First-principles data

compound, symmetry, observed, functional, atomic volume [Å³ per atom]
Ca2Sc2CAs2, No. 139, -, r2SCAN+rVV10, 20.8
BaBi2O4, C2/m, -, r2SCAN, 17.2
La2Cu9Cd8, No. 166, -, r2SCAN, 17.8
RaBaFe4O8, No. 149, -, r2SCAN+U, 16.6
Na3NbSe4, No. 31, -, PBE, 33.2
Lu2AgCuSe4, No. 10, -, r2SCAN, 22.7
scandium oxide bromide (ScOBr), No. 59, "volume 20.36 Å³/atom (293 K, diffraction)", r2SCAN+D4, 20.4
BiCu2Pd4O8, I4/mmm, -, r2SCAN, 14.4
CaMgH4, No. 36, -, r2SCAN, 11.2
Hg2ThOF6, No. 227, -, r2SCAN, 14.9
La2NiCoO6, R-3, -, r2SCAN+U, 11.4
ZrI2, Pnma, ZrI2 (P21/m): volume 31.61 Å³/atom (diffraction), r2SCAN+rVV10, 32.3
Na2Co2O5, No. 37, -, r2SCAN+U, 16.0
AlSeCl, No. 31, -, r2SCAN+rVV10, 25.8
Pa2SiSe, No. 166, -, r2SCAN, 23.9
LiBeAsO3, No. 4, -, HSE06, 11.7